Calculations on HfNb2Mo8 (C2/m, No. 12) with DFT (PBEsol) yield a bulk modulus of 241 GPa.
With PET-MAD-S 1.6 (machine-learned potential), we obtain for La3YSc4Pt8 (I4/mmm) a bulk modulus of 101 GPa.
With DFT (PBEsol), we obtain for LaPdAs (Cmcm, No. 63) a bulk modulus of 103 GPa.
With DFT (PBEsol), we obtain for Y3Zn2Si4 (C2/m, No. 12) a bulk modulus of 99 GPa.
Calculations on MgHfAs2 (R-3m, No. 166) with PET-OMat-S (machine-learned potential) yield a bulk modulus of 78 GPa.
With DFT (r2SCAN), we obtain for RhAsSe (P2_13, No. 198) a bulk modulus of 143 GPa.
Calculations on Ti3Ir2NiInAl2 (Amm2, No. 38) with SevenNet-l3i5 (machine-learned potential) yield a bulk modulus of 153 GPa.
With MACE-MPA-0 (machine-learned potential), we obtain for La2CoAlO6 (R-3) a bulk modulus of 139 GPa.
Calculations on Ti2NiAl3 (P6_3/mmc, No. 194) with DFT (r2SCAN) (remark: doubtful) yield a bulk modulus of 133 GPa.
With PET-OMat-S (machine-learned potential), we obtain for EuFe2Si2 (I4/mmm, No. 139) a bulk modulus of 95 GPa.
With hybrid DFT (HSE06), we obtain for RbAg3Se2 (P-3m1, No. 164) a bulk modulus of 10 GPa.
With MACE-MPA-0 (machine-learned potential), we obtain for NaAg3ZrS4 (P-43m, No. 215) a bulk modulus of 32 GPa.
Calculations on TaCoNi2 (I-4m2) with EAM (force field) yield a bulk modulus of 215 GPa.
With DFT (PBEsol), we obtain for La5Pb2O12 (C2/m, No. 12) a bulk modulus of 123 GPa.
With DFT (r2SCAN), we obtain for ScPt2Ge (Cmcm, No. 63) a bulk modulus of 171 GPa.
As measured, ZnGa2Se4 (defect stannite, I-42m) has a bulk modulus of 47 GPa (powder, 300 K, high-pressure X-ray diffraction). With DFT (r2SCAN), we obtain for ZnGa2Se4 (Fd-3m, No. 227) a bulk modulus of 74 GPa.
Calculations on Ba3NbFe2O9 (P-3m1, No. 164) with CHGNet 0.3.0 (machine-learned potential) yield a bulk modulus of 119 GPa.
With DFT (PBEsol), we obtain for Mg3Cd5Si4 (P-43m) a bulk modulus of 65 GPa.
Calculations on In2Ga2PSb3 (P3m1) with DFT (PBEsol) yield a bulk modulus of 51 GPa.
Calculations on Sr3AlO (Pm-3m, No. 221) with vdW-DF-cx yield a bulk modulus of 43 GPa.
With SevenNet-0 (machine-learned potential), we obtain for Cs2PtF4Cl2 (I4/mmm) a bulk modulus of 12 GPa.
With DFT (PBEsol), we obtain for BaAgF5 (P-1, No. 2) a bulk modulus of 24 GPa.
With PET-OMat-S (machine-learned potential), we obtain for ZrTi3Mn2 (P4/mmm, No. 123) a bulk modulus of 122 GPa.
Calculations on Pt3Sn2SeS9 (Cm, No. 8) with MACE-MPA-0+D3(BJ) (machine-learned potential) yield a bulk modulus of 53 GPa.